| Crystal | Symmetry | Case | Theory | Remark | Result | experiment |
|---|---|---|---|---|---|---|
| ordered Sn0.375Si0.625 | P-43m | neutral Vac_Si (next to 4 Si), simulation box of 32 atoms | GGA-PBE | - | total spin moment per cell 0.007 μ_B; largest local spin magnetic moment μ_spin 0.000 μ_B | - |
| TaScBa2O6 | P4/mmm | - | GGA-PBE | - | lattice parameter a 4.127 Å; unit-cell parameter c 8.389 Å | - |
| HfTiCN | R3m | Na_Hf, 1 of 7 replaced | PET-MAD-S 1.6 (machine-learned potential) | - | substitutional energy 4.23 eV | - |
| Y3In3AlGaN8 | Cm | - | DFT-LDA | - | lattice parameter a 21.06 Å; unit-cell edge length b 3.256 Å; unit-cell parameter c 5.652 Å; density 7.058 g/cm³; ⟨dNN⟩ 2.225 Å; lattice angle β of the conventional cell 95.33 degrees | - |
| HfSnS4 | Imma | - | GGA-PBE | - | electron effective mass 0.19 m0 | - |
| RuSbAs | Pmn21 | neutral Vac_As, -1% biaxial strain in the (010) plane of the ordered structure, 24-atom supercell, referenced to the pure elements | r2SCAN meta-GGA | doubtful: it includes the strain energy of another functional's geometry | formation energy 3.71 eV | - |
| Sn2Ge2S4Te3Se | - | sheet | GGA-PBEsol | doubtful: it includes the strain energy of another functional's geometry | mixing energy relative to isostructural SnGeS2Se2 and SnGeS2Te2 sheets 3.330 meV per atom | - |
| GaIn2As3 | Cm | neutral Vac_In, simulation box of 30 atoms | r2SCAN meta-GGA | - | average nearest-neighbor outward relaxation at the defect site -0.223 Å; maximum host-atom displacement 0.344 Å | - |
| Mg2SnBr6 | C2/m | - | PET-MAD-S 1.6+D3(BJ) (machine-learned potential) | - | formation energy from the elements -1.58 eV atom⁻¹ | - |
| Sn2TiSe6 | R-3 | neutral Li_i, simulation box of 36 atoms | PBE+D3(BJ) | - | density of states N(E) averaged over approximately EF ± 0.4 eV 0.408 states/eV per atom | - |
| Zr4CN3 | Pm-3m | neutral Vac_Zr (next to 2 C and 4 N), simulation box of 32 atoms | r2SCAN meta-GGA | - | density of states N(E) averaged over approximately EF ± 0.4 eV 0.242 states/eV per atom | - |
| delta-AuSn | P63/mmc | - | GGA-PBE | - | density of states N(E) averaged over approximately EF ± 0.2 eV 0.333 states/eV per atom; mean Fermi velocity ⟨vF⟩ 11.51 10⁵ m/s | - |
| chalcopyrite InCuSe2(110) surface | I-42d | 4.1 Å thick film | GGA-PBEsol | - | calculated band gap 1.29 eV | bulk InCuSe2 (chalcopyrite, I-42d): band gap 1.05 eV |
| 1T-TiSe2 | P-3m1 | sheet, 2 ML | PBE+D3(BJ) | - | electron work function 5.33 eV | - |
| Pb2SSe | P4/mmm | (110) surface, 6.0 Å film | GGA-PBEsol | - | specific surface energy 0.19 J/m² | - |
| 3R-MoS2 | R3m | sheet, 4 ML | DFT-LDA | doubtful | electron affinity 4.51 eV | MoS2 (P63/mmc): electron affinity 4 eV |
| Nb5TaAs3P3 | C2 | S_P (next to 6 Nb), 1 of 9 replaced | GGA-PBEsol | - | lattice parameter a 4.776 Å; unit-cell edge length b 11.48 Å; unit-cell parameter c 7.526 Å; mean dopant-site bond length (CN = 6) 2.537 Å; lattice volume change on a per-atom basis -0.077 % | - |
| Fe2CoNi | P4/mmm | - | PET-OMat-S (machine-learned potential) | - | volume per atom 11.4 Å³ per atom | - |
| rock-salt ZrN | Fm-3m | Nb substituting for Zr, 12.5% Nb | GGA-PBE | - | lattice parameter a 4.573 Å; mean dopant-site bond length (CN = 6) 2.283 Å; lattice volume change on a per-atom basis -1.499 % | - |
| SnTiS3Se | P3m1 | Bi_Sn, 1 of 4 replaced | DFT-LDA | - | calculated gap between the highest occupied and lowest unoccupied levels 0.000 eV | - |
| FeSe | - | (10-10) film, ~10 Å thick, outermost Se replaced by S | GGA-PBE | - | calculated band gap 0.00 eV | - |
| trigonal Ge2Sb2Te5 | - | Pb_Sb, 1 of 8 replaced | PET-OMat-S (machine-learned potential) | doubtful: it includes the strain energy of another functional's geometry | substitutional energy -0.55 eV | - |
| Os3Sn15O14 | Cm | neutral Sn vacancy (site 5 of 11), 32-atom cell | r2SCAN meta-GGA | - | total spin moment per cell 2 μ_B; largest local spin magnetic moment μ_spin 0.322 μ_B | - |
| Nb3Zr2Si2N3 | Cm | - | DFT-LDA | doubtful: it includes the strain energy of another functional's geometry | formation energy from the elements -1.30 eV atom⁻¹ | - |
| pyrite PdSe2(010) surface | - | 6.4 Å thick film | CHGNet 0.3.0 (machine-learned potential) | - | specific surface energy 0.04 J/m² | - |
| InGa4AlN6 | P3 | - | mBJ | - | reciprocal of the direction-averaged inverse hole effective mass 0.594 m0 | - |
| α-SnSe | Pnma | sheet, 1-layer-thick film | optB86b-vdW | - | formation energy from the elements -0.33 eV atom⁻¹ | - |
| Fe2SeTe | P-6m2 | (11-20) surface, 6.0 Å film | GGA-PBE | - | magnetization M 1.13 μB/atom | - |
| ordered Ge1.5Si1.5N4 | P-6 | C_N (next to 3 Si), 1 of 16 replaced | DFT-LDA | doubtful | total spin moment per cell 0.995 μ_B | - |
| zinc-blende GaN | F-43m | - | GFN1-xTB (tight binding) | - | vL (polycrystal) 5.625 km s⁻¹; vt (polycrystal) 3.180 km s⁻¹; Debye temperature from elastic wave velocities 448.9 K | GaN (P63mc): transverse speed of sound 4.444 km/s (single crystal, average of measured single-crystal elastic constants); GaN (wurtzite, P63mc): longitudinal speed of sound 8 km/s, Debye temperature 600 K |
| Cu2YBaO5 | P4/mmm | Li_Cu, 1 of 8 replaced | GGA-PBE | - | lattice parameter a 3.886 Å; unit-cell parameter c 7.565 Å; mean dopant-site bond length (CN = 5) 2.047 Å; lattice volume change on a per-atom basis -0.276 % | - |
| Ag2Co2Si3Ge | Pm | - | GGA-PBE | - | density of states N(E) averaged over approximately EF ± 0.4 eV 0.400 states/eV per atom | - |